First-principles data

| compound | space group | system | functional | remark | result | measured |
|---|---|---|---|---|---|---|
| Al4PSbAs2 | Cm, monoclinic | - | DFT-PBE | - | energy of formation -0.4 eV/atom | - |
| AlOCl | Pmmn | sheet, 2 layers | optB86b-vdW | - | ionization energy 7.9 eV | - |
| PbRe2O6 | R-3m, rhombohedral | neutral interstitial O (O_i), 27-atom simulation cell | DFT-PBE | - | density of states within about 0.4 eV of the Fermi level 0.304 states/eV per atom | - |
| Ge3Si3N8 | P-6 | neutral Si vacancy, 28-atom cell | PBE+D3(BJ) | doubtful: the moment doesn't fit the electron count, so bands are partly filled on this k-mesh | net spin moment of the cell 3.645 μB; largest spin moment on one atom 0.849 μB | - |
| tetragonal zircon BiVO4(110) surface | I4_1/amd, tetragonal | thickness t = 5.2 Å | PBE+U | - | electron affinity 4.3 eV | - |
| ZrGeTe4 | Cmc2_1, orthorhombic | - | DFT-r2SCAN | - | lattice constant a 4.034 Å; lattice constant b 16.77 Å; lattice constant c 11.15 Å | a = 3.979, b = 15.93, c = 10.996 Å (150 K, diffraction, on the paper's own axes) |
| Ag | - | (001) film, about 10 Å thick, with Ni for the outermost Ag | DFT-PBE | - | mean distance to the nearest neighbour 2.703 Å; height between the outermost atoms 7.435 Å; distance from a replaced site to the nearest atom of the rest of the film 2.646 Å | - |
| Ge2PbC3 | P3m1 | - | DFT-r2SCAN | - | lattice constant a 3.395 Å; lattice constant c 8.668 Å | - |
| PbHCl | P6_3/mmc, hexagonal | - | DFT-PBEsol | - | volume 19 Å³/atom | - |
| 1T-SnSSe | - | two-dimensional structure, 2-layer-thick film | HSE06@PBE | doubtful | electron affinity 5.4 eV | - |
| theta-Al2O3 | - | neutral Al vacancy (VAl) (4-fold site), 30-site supercell, μ_O at the O-rich limit | DFT-PBEsol | - | defect formation energy 4.6 eV | - |
| Ti2WSi6 | C222 | neutral W vacancy, 36-atom cell | DFT-PBEsol | - | density of states within about 0.4 eV of the Fermi level 0.344 states/eV per atom | - |